Computed values

In-site Zn in Cu$_{2}$GaInO$_{4}$ (P$\bar{3}$m1, #164) (1 in 4) was studied in GGA-PBEsol, where its lattice parameter along the a axis equals 3.099 Å, its cell parameter along the c axis equals 11.53 Å, its average distance from the dopant site to its 6 nearest neighbors equals 2.085 Å and its lattice volume change on a per-atom basis equals -2.516 %.
Measurements on ScRh (Pm-3m) find a = 3.204 Å (CsCl type). B2 ScRh (Pm-3m) was studied in r²SCAN, where its lattice parameter along the a axis equals 3.209 Å, its ρ$_{calc}$ equals 7.432 g cm⁻³, its average nearest-neighbour interatomic distance equals 2.779 Å and its shortest interatomic distance equals 2.779 Å.
Within GGA-PBEsol, S-site As in Sn$_{2}$S$_{3}$Te (R$\bar{3}$m, #166) (1 in 12) is found to have a lattice parameter along the a axis of 7.714 Å, a cell parameter along the c axis of 17.48 Å, an average distance from the dopant site to its 3 nearest neighbors of 2.748 Å and a lattice volume change on a per-atom basis of 0.902 %.
Ba$_{2}$ZrPbO$_{6}$ (P4/mmm, #123) was studied in GGA-PBEsol, where its lattice parameter along the a axis equals 4.242 Å, its cell parameter along the c axis equals 8.440 Å, its ρ$_{calc}$ equals 7.316 g cm⁻³, its average nearest-neighbour interatomic distance equals 2.275 Å and its average bond length from Zr to its 6 closest atoms equals 2.101 Å.
Pt-site Ag (next to 8 Co and 4 Cu) in Co$_{3}$Pt$_{2}$Cu$_{3}$ (P$\bar{4}$m2, #115) (25% Ag) was studied in GGA-PBEsol, where its lattice parameter along the a axis equals 3.658 Å, its cell parameter along the c axis equals 7.246 Å, its average distance from the dopant site to its 12 nearest neighbors equals 2.580 Å and its lattice volume change on a per-atom basis equals 0.475 %.
Within GGA-PBE, Mn-site Co in MnFe$_{3}$ (Cmmm, #65) (11.1% Co) (remark: doubtful) is found to have a lattice parameter along the a axis of 2.823 Å, a cell length b of 3.999 Å, a cell parameter along the c axis of 8.044 Å, an average distance from the dopant site to its 8 nearest neighbors of 2.451 Å and a lattice volume change on a per-atom basis of 0.820 %.
Within GGA-PBEsol, CdZn$_{2}$O$_{3}$ (Imm2, #44) is found to have a lattice parameter along the a axis of 3.302 Å, a cell length b of 10.01 Å and a cell parameter along the c axis of 4.730 Å.
Al substituting for Ni in LaNiBN (P4/nmm) (1 in 8) was studied in DFT-LDA, where its lattice parameter along the a axis equals 3.679 Å, its cell parameter along the c axis equals 7.420 Å, its average distance from the dopant site to its 4 nearest neighbors equals 2.184 Å and its lattice volume change on a per-atom basis equals 1.451 %.
F substituting for O (next to 2 Sn) in Ba2TiSnO6 (P4mm) (8.33% F) was studied in GGA-PBEsol, where its lattice parameter along the a axis equals 5.741 Å, its cell parameter along the c axis equals 4.247 Å, its average distance from the dopant site to its 2 nearest neighbors equals 2.215 Å and its lattice volume change on a per-atom basis equals 4.058 %.
Within r²SCAN, RbKBa$_{6}$ (P$\bar{6}$m2, #187) is found to have a lattice parameter along the a axis of 9.246 Å, a cell parameter along the c axis of 7.662 Å, a ρ$_{calc}$ of 2.776 g cm⁻³, an average nearest-neighbour interatomic distance of 4.530 Å and an average bond length from Ba to its 12 closest atoms of 4.640 Å.
P-site B (next to 2 Mo and 4 Ta) in TaWMo$_{2}$P$_{4}$ (Pmm2, #25) (25% B) was studied in r²SCAN, where its lattice parameter along the a axis equals 3.157 Å, its cell length b equals 3.207 Å, its cell parameter along the c axis equals 11.08 Å, its average distance from the dopant site to its 6 nearest neighbors equals 2.365 Å and its lattice volume change on a per-atom basis equals -5.180 %.
AgInSSe (R3m, #160) was studied in GGA-PBEsol, where its lattice parameter along the a axis equals 3.853 Å and its cell parameter along the c axis equals 19.05 Å.
Cd-site Al in cadmium telluride (1 in 16) was studied in r²SCAN, where its lattice parameter along the a axis equals 6.571 Å, its average distance from the dopant site to its 4 nearest neighbors equals 2.679 Å and its lattice volume change on a per-atom basis equals 0.383 %.
TaSiC2 (P-4m2) was studied in GGA-PBE, where its lattice parameter along the a axis equals 3.233 Å and its cell parameter along the c axis equals 4.788 Å.
Hf-site Ti (next to 4 C and 2 N) in Hf$_{4}$C$_{3}$N (Pm$\bar{3}$m, #221) (1 in 16) was studied in GGA-PBEsol, where its lattice parameter along the a axis equals 4.562 Å, its average distance from the dopant site to its 6 nearest neighbors equals 2.254 Å and its lattice volume change on a per-atom basis equals -0.979 %.
Within r²SCAN, CuPt-type InGaAs$_{2}$ is found to have a lattice parameter along the a axis of 4.163 Å and a cell parameter along the c axis of 20.48 Å.
Se-site P (next to 3 W) in TaWSe$_{4}$ (P$\bar{6}$m2, #187) (under +0.5% of biaxial strain in the (0001) plane, 1 in 16) was studied in PBE+D3(BJ), where its lattice parameter along the a axis equals 3.380 Å, its cell parameter along the c axis equals 12.24 Å, its average distance from the dopant site to its 3 nearest neighbors equals 2.427 Å and its lattice volume change on a per-atom basis equals -2.112 %.
KBi2 (I41/amd) was studied in GGA-PBEsol, where its lattice parameter along the a axis equals 6.499 Å, its cell parameter along the c axis equals 9.939 Å, its ρ$_{calc}$ equals 7.231 g cm⁻³, its average nearest-neighbour interatomic distance equals 3.446 Å and its average bond length from K to its 16 closest atoms equals 3.959 Å.
Within DFT-LDA, Hf substituting for Sc in YSc2N3 (P-3m1) (1 in 8) is found to have a lattice parameter along the a axis of 3.226 Å, a cell parameter along the c axis of 7.922 Å, an average distance from the dopant site to its 6 nearest neighbors of 2.217 Å and a lattice volume change on a per-atom basis of -0.202 %.
Within GGA-PBEsol, Co$_{7}$Al$_{9}$ (Pm$\bar{3}$m, #221) is found to have a lattice parameter along the a axis of 5.740 Å.
Within GGA-PBEsol, HfWC (P3m1, #156) is found to have a lattice parameter along the a axis of 3.096 Å, a cell parameter along the c axis of 4.994 Å, a ρ$_{calc}$ of 15.00 g cm⁻³, an average nearest-neighbour interatomic distance of 2.173 Å and a shortest interatomic distance of 2.138 Å.
Within GGA-PBE, Al$_{2}$BN$_{3}$ (Cmc2$_{1}$, #36) is found to have a lattice parameter along the a axis of 8.899 Å, a cell length b of 5.116 Å, a cell parameter along the c axis of 4.680 Å, a ρ$_{calc}$ of 3.329 g cm⁻³, an average nearest-neighbour interatomic distance of 1.702 Å and a shortest interatomic distance of 1.600 Å.
Si-site As (next to 4 Si) in Si$_{5}$Ge$_{3}$ (P$\bar{4}$3m, #215) (1 in 40) was studied in GGA-PBE, where its lattice parameter along the a axis equals 5.566 Å, its average distance from the dopant site to its 4 nearest neighbors equals 2.456 Å and its lattice volume change on a per-atom basis equals 0.023 %.
Te substituting for Se in a sheet of In3AlGa2S3Se3 (1 in 9) was studied in GGA-PBEsol, where its lattice parameter along the a axis equals 6.555 Å, its thickness t measured between outermost atomic centres equals 5.352 Å, its average distance from the dopant site to its 3 nearest neighbors equals 2.769 Å and its change in the in-plane area per atom equals 0.777 %.
ZrBrCl (P4/nmm, #129) was studied in GGA-PBE, where its lattice parameter along the a axis equals 4.643 Å, its cell parameter along the c axis equals 6.445 Å, its ρ$_{calc}$ equals 4.939 g cm⁻³, its average nearest-neighbour interatomic distance equals 2.795 Å and its shortest interatomic distance equals 2.727 Å.
Within GGA-PBEsol, Te substituting for Sb (site 2 of 7) in In7GaAsSb7 (P1) (1 in 14) is found to have a lattice parameter along the a axis of 4.573 Å, a cell length b of 7.878 Å, a cell parameter along the c axis of 15.03 Å, an average distance from the dopant site to its 4 nearest neighbors of 2.926 Å and a lattice volume change on a per-atom basis of 0.976 %.
In the lab, SnSb2Te4 (R-3m) shows a = 4.298, c = 41.57 Å (X-ray diffraction). SnSb2Te4 (R-3m) was studied in rev-vdW-DF2, where its lattice parameter along the a axis equals 4.367 Å and its cell parameter along the c axis equals 41.50 Å.
Within r²SCAN, Sn substituting for Si in PdSi (P213) (1 in 16) is found to have a lattice parameter along the a axis of 4.881 Å, an average distance from the dopant site to its 13 nearest neighbors of 2.905 Å and a lattice volume change on a per-atom basis of 2.261 %.
When Sn (white tin (tetragonal), I41/amd) is measured, the density is 7.31 g/cm³. Within GGA-PBE, tin (P6/mmm, #191) is found to have a lattice parameter along the a axis of 3.253 Å, a cell parameter along the c axis of 3.072 Å, a ρ$_{calc}$ of 7.001 g cm⁻³, an average nearest-neighbour interatomic distance of 3.072 Å and a shortest interatomic distance of 3.072 Å.
N-site O (site 3 of 8) in GeSi$_{2}$N$_{4}$ (Pm, #6) (1 in 16) was studied in GGA-PBEsol, where its lattice parameter along the a axis equals 7.748 Å, its cell length b equals 2.959 Å, its cell parameter along the c axis equals 7.894 Å, its average distance from the dopant site to its 3 nearest neighbors equals 1.880 Å and its lattice volume change on a per-atom basis equals 0.421 %.
Ga-site W in gallium nitride (under +0.75% of biaxial strain in the (0001) plane, 1 in 18) was studied in GGA-PBE, where its lattice parameter along the a axis equals 3.243 Å, its cell parameter along the c axis equals 5.282 Å, its average distance from the dopant site to its 4 nearest neighbors equals 2.004 Å and its lattice volume change on a per-atom basis equals 1.073 %.
Experimentally, SrO (Fm-3m) has a = 5.15 Å (rock salt) and a density of 5.04 g/cm³. rock-salt strontium oxide was studied in DFT-LDA, where its lattice parameter along the a axis equals 5.079 Å, its ρ$_{calc}$ equals 5.253 g cm⁻³, its average nearest-neighbour interatomic distance equals 2.540 Å and its shortest interatomic distance equals 2.540 Å.